BiSbSe$_{2}$Te [R3m], nanosheet, N = 3 layers
functional: PBE+D3(BJ)
electron affinity (EA): 4.76 eV

HfZrSi$_{2}$O$_{8}$ [I$\bar{4}$m2], neutral zirconium-on-silicon antisite defect (site 2 of 2), supercell size: 36 atoms, reference: pure elements
functional: GGA-PBE
remark: doubtful: it includes the strain energy of another functional's geometry
ΔE$_{f}$: 1.93 eV

LaYAl$_{2}$O$_{6}$ [R32], neutral aluminum-site vacancy, 40-atom supercell
functional: GGA-PBE
total spin moment m$_{s}$ of the cell: 2.999 μ_B
largest local magnetic moment (spin contribution): 0.363 μ_B

Hf3N4 [I41/amd], Bi substituting for Hf (4-fold site), 1 in 12
functional: HSEsol
calculated maximum bandgap in the neighbourhood of the Fermi energy: 0.403 eV
calculated energy separation between the highest filled and lowest empty states: 0.000 eV
lab value: undoped Hf3N4 (I-43d): band gap = 2.05 eV (soft X-ray absorption and emission spectroscopy)